| formula | symmetry | observed | theory | calculated energy gap [eV] |
|---|---|---|---|---|
| Bi3Te | P-3m1 | Bi3Te (phase not stated): band gap 0 eV (a metal, no gap) | r2SCAN+rVV10 | 0.0 |
| HfSi2O6 | C2, no. 5 | - | HSE06 | 6.9 |
| Li2WSe4 | I-4 | - | DD-r2SCANH with spin-orbit coupling | 2.4 |
| AgIn | Cmcm | - | r2SCAN+rVV10 | 0.0 |
| AgIn2AsTe2 | I-4m2, no. 119 | - | HSE06 | 0.5 |
| SrBrF3 | P-6m2 | - | PBE0 | 4.9 |
| vanadium ditelluride (VTe2) | C2/m, no. 12 | - | r2SCAN+rVV10 | 0.0 |
| CdMn5Al4As4Se6 | Pm | - | HSE06 | 2.4 |
| FeSeS | Pbca | - | HSE06 | 2.2 |
| ScGa2RhO6 | Cm | - | G0W0 with spin-orbit coupling | 3.3 |
| Pd2B2O5 | Pmma, no. 51 | - | HSE06 | 2.4 |
| PbBi2Te2Se2 | R-3m, no. 166 | - | HSE06+D3 | 0.5 |
| La2MgGeO6 | R-3, no. 148 | - | HSE06 | 6.1 |
| gadolinium tungsten oxide (Gd2WO6) | P2_12_12_1, no. 19 | - | HSE06 | 5.0 |
| yttrium zirconate (Y2Zr2O7) | P-1, no. 2 | - | DD-r2SCANH with spin-orbit coupling | 6.2 |
| strontium lanthanum oxide (Sr3LaO4) | P6_3/mmc, no. 194 | - | r2SCAN | 0.1 |
| Sc2SnTe4 | Pnma | - | HSE06 | 1.1 |
| cesium lutetium gallium oxide (Cs2LuGaO4) | P1, no. 1 | - | r2SCANh | 4.0 |
| cesium lithium vanadium oxide (Cs2LiVO4) | I-4, no. 82 | Cs2LiVO4 (orthorhombic Cmc21): band gap 3.7 eV (powder, UV-vis-NIR diffuse reflectance) | r2SCAN | 4.2 |